First-principles data

ordered In$_{0.6}$Ga$_{0.4}$As$_{0.2}$Sb$_{0.8}$ (R3m); PET-OMAD-S (machine-learned potential); K$_0$: 44 GPa
TaCuAl$_2$ (P4/mmm); r2SCAN; K$_0$: 156 GPa
Rh$_2$PdZn$_3$ (P4/mmm); PET-OMat-S (machine-learned potential); K$_0$: 157 GPa
SrMg2Pt (R3m); SevenNet-l3i5 (machine-learned potential); K$_0$: 42 GPa
PbSn4S5 (R-3m); PET-OMat-S (machine-learned potential); K$_0$: 54 GPa
BaHfN$_2$ (P4/nmm); r2SCAN; K$_0$: 114 GPa
Ti$_3$Co$_2$Cu$_3$ (P$\bar{6}$2m); HSE06; K$_0$: 157 GPa
B20 CoSi (P2$_1$3); r2SCAN; K$_0$: 244 GPa; vs experimental value: bulk modulus 207 GPa
Ga$_3$PBi$_2$ (P3m1); PBEsol; K$_0$: 49 GPa
Sr$_2$BiBr$_2$ (I4/mmm); SevenNet-0 (machine-learned potential); K$_0$: 33 GPa
MgV$_2$S$_4$ (C2/m); SevenNet-l3i5 (machine-learned potential); K$_0$: 73 GPa
Ga$_7$NAs$_6$ (I$\bar{4}$m2); PET-OMAD-S (machine-learned potential); K$_0$: 73 GPa
ordered Mg$_{0.25}$Hg$_{0.5}$Zn$_{0.25}$S (P3m1); PET-OMAD-S (machine-learned potential); K$_0$: 61 GPa
Ag$_2$Te$_2$S (C2/m); PBEsol; K$_0$: 56 GPa
ordered ZnSnP$_{0.5}$As$_{1.5}$ (C2); MACE-MPA-0 (machine-learned potential); K$_0$: 63 GPa
Pt$_2$Si (Fm$\bar{3}$m); PBEsol; K$_0$: 235 GPa
CaV$_2$Ga$_4$ (I4/mmm); PET-OMAD-S (machine-learned potential); K$_0$: 105 GPa
ZrGaSi$_2$ (I4/mmm); HSE06; K$_0$: 116 GPa
Mg$_4$ZrAg (P4/mmm); MACE-MPA-0 (machine-learned potential); K$_0$: 52 GPa
ordered In$_{0.4}$Al$_{0.6}$P$_{0.8}$Sb$_{0.2}$ (Cm); MACE-MPA-0 (machine-learned potential); K$_0$: 77 GPa
In2Al3As5 (Imm2); PET-MAD-S 1.6 (machine-learned potential); K$_0$: 63 GPa
Rb$_2$TlKH$_4$ (Cmmm); rev-vdW-DF2; K$_0$: 17 GPa
Na4Au2PBi (Amm2); PET-OMat-S (machine-learned potential); K$_0$: 25 GPa
LaGa$_3$Al$_4$ (P4/mmm); PBEsol; K$_0$: 72 GPa